First-principles data

1. monoclinic ZnCdSn<sub>4</sub>O<sub>6</sub> [Cm], +1.5% biaxial strain parallel to (010): GGA-PBE volume 18.4 Å³ per atom
2. hexagonal NaY<sub>3</sub>S<sub>3</sub>TeSe [P-6]: SevenNet-0 (machine-learned potential) bulk modulus 30 GPa
3. HfZr3S8 [I-42m]: HSE06@PBE calculated smallest direct gap 2.203 eV
4. BeHgZn2Te4 [Pm]: GGA-PBEsol lattice constant a 7.047 Å, lattice constant b 4.267 Å, lattice constant c 7.423 Å, density 6.329 g/cm³, mean distance to the nearest neighbour 2.560 Å, β of the conventional cell 90.01 °
5. hcp yttrium, at 6 gigapascals: GGA-PBE volume 28.9 Å³ per atom; vs observed: Y (P63/mmc) at ambient pressure: volume = 33.18 Å³/atom (diffraction)
6. monoclinic YGaN<sub>2</sub> [Cm]: LDA volume 14.0 Å³ per atom
7. rhombohedral TlGaSeTe [R3m]: r²SCAN+D3(BJ) (remark: doubtful: it includes the strain energy of another functional's geometry) formation energy -0.30 eV per atom
8. In2Ga2AlP5 [R3m], -1.2% biaxial strain in the (0001) plane: GFN1-xTB (tight binding) volume 23.2 Å³ per atom